Computed values

Within BEEF-vdW, NaCl-type cerium monosulfide is found to have a cell parameter a of 5.817 Å. Experimentally, CeS (Fm-3m) has a = 5.778 Å. calcite-type cobalt(II) carbonate was studied in PBE+U, where its V/N equals 9.8 A^3/atom. In the lab, it shows a volume of 9.37 Å³/atom (diffraction). barringerite (diiron phosphide) was studied in PBEsol, at 300 K with vibrations, on the crystal relaxed again in that, where its V/N equals 10.8 A^3/atom. When it is measured, the volume is 10.77 Å³/atom (diffraction). Within r²SCAN+rVV10, A15 Nb3Au is found to have a formation energy from the elements of -0.13 eV/atom. CsPbI2Br in #62 was studied in r²SCANh, where its calculated direct band gap equals 2.62 eV. rock-salt LiBr in Fm-3m was studied in HSE, where its calculated bandgap energy equals 6.21 eV. When it is measured, the optical gap is 7.2 eV (lowest absorption peak). Within vdW-DF2, corundum-type Mg4Ta2O9 in P-3c1 is found to have a cell parameter a of 5.254 Å and a lattice parameter c of 14.358 Å. Experiment gives Mg4Ta2O9 (P-3c1) a = 5.163, c = 14.035 Å (single crystal, single-crystal X-ray diffraction). Within r²SCAN0, Mg3Al2Si3O12 in #230 is found to have a calculated direct band gap of 8.59 eV. Experimentally, it has a band gap of 8.7 eV (pyrope, 300 K, normal-incidence specular reflectance). quicklime was studied in r²SCAN+D3, where its cell parameter a equals 4.774 Å. In experiments on it, a = 4.8 Å (sodium chloride structure, 298 K). Within r²SCAN+rVV10, EuCd2P2 in #164 is found to have a formation energy from the elements of -0.76 eV/atom. Within HSE06, corrected for spin-orbit coupling, ThRh3 in Pm-3m is found to have a formation energy from the elements of -0.92 eV/atom. Experiment gives ThRh3 (Pm-3m) a formation enthalpy of -321.7 kJ/mol (cubic, 298 K). yellow-phase cesium tin triiodide (geometry from r2SCAN plus rVV10 nonlocal correlation) was studied in PBE0, where its calculated direct band gap equals 3.40 eV. rhodochrosite (MnCO3) in R-3c was studied in r²SCAN+U (remark: in its own antiferromagnetic order), where its magnetic moment equals 0.00 μ_B/atom. Within r²SCAN+rVV10, skutterudite EuRu4Sb12 is found to have a spin magnetic moment of Eu of 6.86 μB. indium(I) bromide in #63 was studied in r²SCAN+rVV10, where its formation energy from the elements equals -0.74 eV/atom. Experimentally, InBr (Cmcm) has a formation enthalpy of -41.9 kcal/mol (298 K). LaVI5O16 in P21/c was studied in r²SCAN, where its cell parameter a equals 7.521 Å, its lattice constant b equals 18.117 Å, its lattice parameter c equals 12.679 Å and its crystallographic angle β equals 124.25 °.